## CdMnS2 in P3m1
DFT (PBE) results
remark: doubtful
theoretical band-gap energy: 0.32 eV
experiment: Mn0.5Cd0.5S (alloy): optical gap = 2.24 eV (powder, direct-gap plot, (αhν)^2, diffuse reflectance Tauc plot)

## ordered PbS$_{0.25}$Se$_{0.25}$Te$_{0.5}$ in #25
AM05 results
theoretical band-gap energy: 0.45 eV

## anatase HfO2 in I41/amd, -3% biaxial strain in the (001) plane
DFT (r2SCAN) results
theoretical band-gap energy: 5.37 eV
experiment: unstrained HfO2 (phase not stated): band gap = 5.68 eV (approximate value)

## silica (SiO$_{2}$) in No. 180, +3% uniaxial strain along [0001], other dimensions held
TPSS results
theoretical band-gap energy: 6.01 eV
experiment: unstrained SiO2 (phase not stated): band gap = 9.0 eV (300 K)

## TaCrMo$_{2}$N$_{4}$ in No. 187, -2.25% uniaxial strain along [11-20]
DFT (r2SCAN) results
theoretical band-gap energy: 0.00 eV

## K5Cl4I in R-3m
WC results
theoretical band-gap energy: 3.62 eV

## Ba3ZnP2S in P4/mmm
PBE0 results
theoretical band-gap energy: 1.64 eV

## NbNO in No. 109, -1.5% biaxial strain in the (001) plane
DFT (PBEsol) results
theoretical band-gap energy: 1.11 eV
experiment: NbNO (P21/c): band gap = 2.1 eV (film)

## iridium monosilicide (IrSi) in No. 198
hybrid DFT (HSE06) results
theoretical band-gap energy: 0.00 eV

## 2H-silicon carbide in No. 186, started as wurtzite
DFT (r2SCAN) results
theoretical band-gap energy: 2.66 eV
experiment: band gap = 3.3 eV (2H, 298 K, indirect, approximate)

## tin dioxide (SnO$_{2}$) in No. 182
DFT (PBE) results
theoretical band-gap energy: 2.12 eV
experiment: SnO2 (phase not stated): band gap = 3.5 eV (approximate value, undoped n-type)

## In$_{2}$GaSb$_{3}$ in No. 156, +4.5% biaxial strain in the (10-10) plane, other dimensions held
DFT (PBEsol) results
theoretical band-gap energy: 0.00 eV

## YScGaN$_{3}$ in No. 156
DFT (r2SCAN) results
theoretical band-gap energy: 1.26 eV

## CdPSe3 in R-3
HSE06@PBE results
theoretical band-gap energy: 2.05 eV
experiment: band gap = 2.28 eV (rhombohedral)

## MnFePtNi5 in P4/mmm, -1.5% biaxial strain in the (100) plane
DFT (PBEsol) results
theoretical band-gap energy: 0.00 eV

## matlockite PbFCl
DFT (LDA) results
theoretical band-gap energy: 3.22 eV
experiment: optical gap = 4.59 eV (single crystal, transmission edge)

## InAlSe2Te in Cm, -0.75% uniaxial strain along [100]
PBE+D3(BJ) results
theoretical band-gap energy: 0.00 eV

## In6P3AsSb2 in Pm
DFT (PBE) results
theoretical band-gap energy: 0.00 eV

## BaSrZr2O6 in Amm2
DFT (PBE) results
theoretical band-gap energy: 3.38 eV

## PdAuSn$_{8}$ in No. 21, -0.8% uniaxial strain along [010]
DFT (PBE) results
theoretical band-gap energy: 0.00 eV

## CrFe$_{2}$B$_{3}$ in No. 38
WC results
theoretical band-gap energy: 0.00 eV

## Rb2TeO3 in C2/m, -1% biaxial strain in the (010) plane
HSE06@PBE results
theoretical band-gap energy: 4.82 eV

## SiGe in P3m1, +0.5% uniaxial strain along [1-100]
HSE06@PBE results
theoretical band-gap energy: 0.86 eV
experiment: Si0.5Ge0.5 (alloy, amorphous): optical gap = 1.43 eV (film, hydrogenated a-Si,Ge:H, about 50 at.% Ge, magnetron sputtered, Tauc plot)

## Al$_{2}$Ga$_{4}$P$_{3}$As$_{3}$ in No. 1, -3% uniaxial strain along [010]
HSEsol results
theoretical band-gap energy: 1.63 eV

## TaW$_{3}$Si$_{8}$ in No. 47, +3% biaxial strain in the (001) plane
DFT (PBEsol) results
theoretical band-gap energy: 0.00 eV

## AlBN2 in P3m1, -2.4% biaxial strain in the (0001) plane
HSE06@PBE results
theoretical band-gap energy: 5.17 eV

## Pb$_{2}$HfZrO$_{6}$ in No. 123
DFT (LDA) results
theoretical band-gap energy: 2.23 eV

## Ba$_{2}$ZrTiO$_{6}$ in No. 123
hybrid DFT (HSE06) results
theoretical band-gap energy: 3.63 eV
experiment: Ba2ZrTiO6 (alloy, Pm-3m): band gap = 3.3 eV (diffuse reflectance)

## Al3GaO6 in R3, +2% biaxial strain in the (0001) plane, other dimensions held
HSE06@PBE results
theoretical band-gap energy: 6.09 eV
experiment: Al3GaO6 (alloy, R-3c): band gap = 7.88 eV (film, XPS energy-loss onset)

## ordered In$_{0.75}$Sc$_{0.25}$N in No. 156
hybrid DFT (HSE06) results
theoretical band-gap energy: 1.38 eV

## Zr$_{3}$TiO$_{6}$Te$_{2}$ in No. 6
rSCAN results
theoretical band-gap energy: 0.21 eV

## CdGe$_{2}$I$_{6}$ in No. 164
rev-vdW-DF2 results
theoretical band-gap energy: 1.80 eV